Computed values

PBE0@PBE predicts that a (010)-oriented monoclinic Cd₄S₃Se surface (Cm, no. 8) (thickness t = 4.2 Å) has a calculated min. direct gap of 3.892 eV.
PBE+D4 gives a sheet of AlGaCl6 (C2) (2 layers) a calculated min. direct gap of 3.806 eV.
PBE+D3 gives a nanosheet of rhombohedral In₂SeS (R3m, no. 160) (4 monolayers) a calculated min. direct gap of 0.731 eV.
HSE06@PBE gives a nanosheet of tetragonal SnF₄ (I4/mmm, no. 139) (3 monolayers) a calculated min. direct gap of 5.897 eV.
HSE06@PBE gives a (10-10)-oriented trigonal K₂PtF₆ surface (P-3m1, no. 164) (thickness t = 10.2 Å) a calculated min. direct gap of 4.676 eV.
HSE06@PBE gives a (11-20)-oriented trigonal Pb₃SSeTe surface (P3m1, no. 156) (thickness t = 10.9 Å) a calculated min. direct gap of 1.264 eV.
HSE06@PBE gives a (11-20)-oriented trigonal MgCdSSe surface (P3m1, no. 156) (thickness t = 12.5 Å) a calculated min. direct gap of 3.081 eV.
HSE06@PBE predicts that a (10-10)-oriented film of AlN (≈8-Å-thick layer) has a calculated min. direct gap of 3.916 eV.
r²SCAN predicts that a (110)-oriented zincblende TiC surface (F-43m, no. 216) (thickness t = 8.3 Å) has a calculated min. direct gap of 0.527 eV.
DFT-LDA gives the (100) surface of α-CdSO4 (Pmn21) (6.5 Å film) a calculated min. direct gap of 3.226 eV.
HSE03 gives the (001) surface of alpha-cristobalite GeO2 (P41212) (9.1 Å film) a calculated min. direct gap of 3.286 eV. Experimentally, bulk GeO2 (rutile, P42/mnm) has a band gap of 4.68 eV.
BLYP gives orthorhombic HfGeO₄ (Cmmm, no. 65) a calculated min. direct gap of 1.536 eV.
PBEsol+D3(BJ) predicts that a (001)-oriented monoclinic GeSiO₄ surface (P2₁/c, no. 14) (thickness t = 4.7 Å) has a calculated min. direct gap of 4.285 eV.
HSE predicts that a nanosheet of monoclinic SnSSe (C2/m, no. 12) (layer count 1) has a calculated min. direct gap of 1.849 eV.
GGA-PBEsol gives the (11-20) surface of NaSnN (P63mc) (5.0 Å film) a calculated min. direct gap of 0.939 eV.
HSEsol gives a (001)-oriented B20 OsSi surface (thickness t = 7.1 Å) (remark: doubtful: the step to a band edge, which was taken from another method's bands, may not hold here) a calculated min. direct gap of 0.470 eV. In the lab, bulk OsSi (cubic FeSi type, P213) shows a band gap of 0.34 eV (300 K).
HSE06@PBE gives a (10-10)-oriented 2H-SiC surface (P6₃mc, no. 186) (16.1 Å slab, dangling bonds saturated with H) a calculated min. direct gap of 3.884 eV. As measured, bulk SiC (cubic, F-43m) has a smallest direct gap of 6.0 eV (300 K).
GGA-PBE gives antifluorite K₂S a calculated min. direct gap of 2.489 eV.
rev-vdW-DF2 gives a (100)-oriented antiferrodistortive SrTiO₃ surface (thickness t = 8.2 Å) a calculated min. direct gap of 2.494 eV. Measurements on bulk SrTiO3 (I4/mcm) find a band gap of 3.2 eV (single crystal, 4.2 K, spectroscopic ellipsometry).
DFT-LDA predicts that AlSb (F-43m) has a calculated min. direct gap of 1.317 eV. Measurements on it find a smallest direct gap of 2.22 eV.
HSE predicts that a (110)-oriented tetragonal YScN₂ surface (P4/mmm, no. 123) (thickness t = 4.7 Å) has a calculated min. direct gap of 1.465 eV.
HSEsol predicts that a (110)-oriented AlAs surface (thickness t = 10.0 Å) has a calculated min. direct gap of 1.920 eV. When bulk AlAs (F-43m) is measured, the smallest direct gap is 3.01 eV (300 K).
HSE gives a (010)-oriented orthorhombic P₂Te₃ surface (Pnma, no. 62) (thickness t = 5.8 Å) a calculated min. direct gap of 0.754 eV.
PBE0@PBE predicts that tetragonal Na₃Cl₂Br (I4/mmm, no. 139) has a calculated min. direct gap of 6.703 eV.
PBE+D3(BJ) predicts that a sheet of In2TeSe (Cm) (2 layers) has a calculated min. direct gap of 0.978 eV.
HSE gives a (001)-oriented B1 CsI surface (thickness t = 7.6 Å) a calculated min. direct gap of 4.914 eV. In the lab, bulk CsI (B2 (CsCl-type), Pm-3m) shows a band gap of 6.3 eV.
HSE06@PBE predicts that a (010)-oriented monoclinic AlGa₅As₆ surface (Cm, no. 8) (thickness t = 12.2 Å) has a calculated min. direct gap of 1.627 eV.
GGA-PBEsol gives the (001) surface of TiO2(B) (C2/m) (18.8 Å film) a calculated min. direct gap of 2.761 eV. Experiment gives bulk TiO2 (anatase, I41/amd) a smallest direct gap of 3.5 eV.
GGA-PBEsol gives a (001)-oriented film of RbBr (≈10-Å-thick layer) a calculated min. direct gap of 4.278 eV.
HSEsol gives tetragonal Pb₂SSe (P4/mmm, no. 123) a calculated min. direct gap of 0.533 eV. Measurements on PbS0.5Se0.5 (alloy, Fm-3m) find a band gap of 0.33 eV (300 K).
HSE06@PBE predicts that a (11-20)-oriented rhombohedral PbSnSSe surface (R3m, no. 160) (thickness t = 8.5 Å) has a calculated min. direct gap of 1.683 eV.
GGA-PBEsol predicts that a (11-20)-oriented rhombohedral MgZnO₂ surface (R-3m, no. 166) (thickness t = 9.0 Å) has a calculated min. direct gap of 1.179 eV. In experiments on MgZnO2 (alloy, P63mc), the band gap is 4.5 eV (film).